Hf-Rh-Pb compound HfRhPb (space group #62)
functional: PBEsol
remark: without LO-TO splitting
highest Γ-point phonon frequency: 182 cm^-1

Zn3S2Se (space group #115)
functional: r²SCAN
computed min. direct gap: 2.273 eV

MgLa3O (magnesium lanthanum oxide) (space group #47)
functional: r²SCAN
Debye temperature (elastic): 232.1 K

In5AlP4Sb2 (space group P3m1)
functional: PBEsol
E_f: -0.14 eV per atom

LaY3Ge2Mo2O16 (space group C2), -1.5% biaxial strain in the (010) plane
functional: r²SCAN
a-axis length: 7.192 Å
cell length b: 11.30 Å
unit-cell parameter c: 7.166 Å
volumetric mass density: 5.696 g/cm³
average nearest-neighbor distance: 1.867 Å
d_min(Ge–first shell): 1.765 Å

MnFeCo3PtNi2 (space group #10), +3.6% (001) biaxial strain
functional: PBEsol+SOC
DOS within ~0.2 eV of E_F: 1.080 states/eV per atom
maximum local spin moment: 3.092 μB
magnitude of the largest atomic orbital magnetic moment: 0.082 μB

LiVPO5 (space group C2/m)
functional: HSE03
magnetic moment per atom: 0.12 μB per atom

Mg4TiSnO8 (magnesium titanium tin oxide) (space group #2)
functional: r²SCAN
volumetric mass density: 3.837 g/cm³
average nearest-neighbor distance: 1.957 Å
a-axis length: 5.695 Å
cell length b: 6.004 Å
unit-cell parameter c: 6.005 Å
mean distance d_avg of the 6 nearest atoms from the Sn site: 2.088 Å

Ta-Pt compound Ta6Pt7 (space group #166)
functional: PET-OMat-S (machine-learned potential)
atomic volume: 16.9 Å³/atom

AgSnBi2Te4 (silver tin bismuth telluride) (space group #10), at 8 gigapascals
functional: LDA
DOS within ~0.2 eV of E_F: 0.389 states/eV per atom

NbMoWPt2Si6 (space group #1), P1 ordered phase, 0% dissimilar pairs
functional: HSE06
computed bandgap: 0.00 eV

SO2 (space group #41), at 6 gigapascals
functional: HSE06+D3
a-axis length: 5.534 Å
cell length b: 5.428 Å
unit-cell parameter c: 5.513 Å
volumetric mass density: 2.569 g/cm³
average nearest-neighbor distance: 1.423 Å
d_min(S–first shell): 1.423 Å
experiment: SO2 (Aea2): a = 6.07, b = 5.94, c = 6.14 Å (143 K, diffraction, on the paper's own axes); SO2 (phase not stated) at ambient pressure: density = 1.928 g/cm³ (82 K)

Pb3CdS4 (space group Pmn21)
functional: r²SCAN
atomic volume: 25.4 Å³/atom

BaBF5 (space group #31)
functional: PBEsol
optical transition energy (median): 15.81 eV

LiSmS2 (lithium samarium sulfide) (space group #166)
functional: MACE-MPA-0 (machine-learned potential)
C44: 16.65 GPa
Poisson's ratio (Voigt–Reuss–Hill average): 0.270
v_L (polycrystal): 4.218 km/s
transverse elastic wave velocity in the polycrystal: 2.369 km/s
Debye temperature (elastic): 282.1 K

Co4Pd3Ni3 (space group P3m1), -2% uniaxial strain along [11-20]
functional: PBEsol
atomic volume: 11.8 Å³/atom

KAg2SbCl6 (space group #146)
functional: PBEsol
E_f: -0.93 eV per atom

AgSbO (space group #62)
functional: r²SCAN
bulk modulus B_0: 51 GPa

Li2HAsS4 (space group #1), at the lattice parameters of Li2HPS4
functional: r²SCAN
computed bandgap: 2.31 eV

Bi2OS2 (space group #129)
functional: MACE-MPA-0+D3(BJ) (machine-learned potential)
C44: 16.44 GPa
Poisson's ratio (Voigt–Reuss–Hill average): 0.326

Cs2Li4WO6 (cesium lithium tungsten oxide) (space group #164)
functional: LDA+U
orientationally averaged effective hole mass (harmonic average): 2.088 m_e

PtAl (space group R-3m), on the lattice of PtCu
functional: PBEsol
C13: 177.2 GPa
C33: 418.0 GPa
C44: 70.19 GPa
Poisson's ratio (Voigt–Reuss–Hill average): 0.341
v_L (polycrystal): 5.595 km/s
transverse elastic wave velocity in the polycrystal: 2.751 km/s

Ru2CoNiAl4 (space group P4/mmm), P4/mmm order with 33% unlike pairs
functional: PBEsol
atomic volume: 12.4 Å³/atom

La-Fe-Pb compound LaFe2Pb (space group #194)
functional: PBEsol
atomic volume: 21.4 Å³/atom

LiNbRuSi (lithium niobium ruthenium silicide) (space group #216)
functional: r²SCAN
average electron effective mass: 0.31 m_e

CdCoOS (space group #129)
functional: PBEsol+SOC
computed bandgap: 0.00 eV

Sn-Ni compound SnNi5 (space group #189)
functional: r²SCAN
remark: doubtful
atomic volume: 11.9 Å³/atom

La2TaNbO8 (space group C2), +0.8% biaxial strain in the (100) plane
functional: r²SCAN
remark: doubtful
orientationally averaged effective hole mass (harmonic average): 1.852 m_e

Ti3InN (titanium indium nitride) (space group #221), under uniaxial strain of -1.6% in the [001] direction
functional: LDA
computed bandgap: 0.00 eV

SrRhGaO6 (strontium rhodium gallium oxide) (space group #149)
functional: PET-OMat-S (machine-learned potential)
C44: 34.46 GPa
Poisson's ratio (Voigt–Reuss–Hill average): 0.325
v_L (polycrystal): 5.161 km/s
transverse elastic wave velocity in the polycrystal: 2.628 km/s
Debye temperature (elastic): 363.4 K

ZrZnPbAl (space group Pmmm), -2.4% biaxial strain in the (001) plane, other dimensions held
functional: optB86b-vdW
DOS within ~0.2 eV of E_F: 0.431 states/eV per atom

KAt (space group #194)
functional: PBEsol
total energy with respect to the NaCl-type structure: 57.21 meV/atom